zinc blende Si₀.₅Ge₀.₅ by PBEsol0 -> calculated energy gap 1.71 eV; vs experiment: Si0.5Ge0.5 (alloy, amorphous): optical gap 1.45 eV (film, hydrogenated a-Si,Ge:H, about 50 at.% Ge, glow discharge, Tauc plot)
hexagonal WO₃ in P6/mmm, hexagonal, ε_[0001] = +1.6%, uniaxial by HSE06@PBE -> calculated energy gap 2.17 eV; vs experiment: WO3 (hexagonal, P6/mmm): optical gap 3.17 eV (nanostructure, hydrothermal nanosheet film grown with 20% ethanol, UV-Vis Tauc plot)
trigonal Cd₃Se₂Te in P3m1, trigonal, (0001) in-plane biaxial strain of +1% by LDA -> calculated energy gap 0.00 eV
tetragonal Na₂SrPbS₄ in I4̄2m, tetragonal, using the Na₂SrGeS₄ cell parameters by HSE06@PBE -> calculated energy gap 2.77 eV
rhombohedral InAg₃O₂ in R3̄m, rhombohedral, 7.5 GPa by GGA-PBE -> calculated energy gap 0.00 eV
tetragonal NaReO₄ in I4₁/amd, tetragonal by r²SCAN+rVV10 -> calculated energy gap 4.19 eV
orthorhombic PbZrO₃ in Amm2, orthorhombic by GGA-PBE -> calculated energy gap 2.70 eV
2H-WSSe in P6₃mc, hexagonal by GFN1-xTB (tight binding) -> calculated energy gap 1.52 eV; vs experiment: WSSe (P3m1): optical gap 1.84 eV (film, 1 layer, photoluminescence band centre)
trigonal Sn₃N₄ in P31c, trigonal by HSE06@PBE -> calculated energy gap 1.17 eV; vs experiment: Sn3N4 (γ, spinel, Fd-3m): band gap 1.6 eV (direct, approximate)
hexagonal Na₆CO in P6̄m2, hexagonal by PBE+D3(BJ) -> calculated energy gap 0.00 eV
tetragonal InGa₂AsSb₂ in I4̄m2, tetragonal by MS2 -> calculated energy gap 0.00 eV
CdZn3Te4 in Cm by GGA-PBEsol -> calculated energy gap 0.96 eV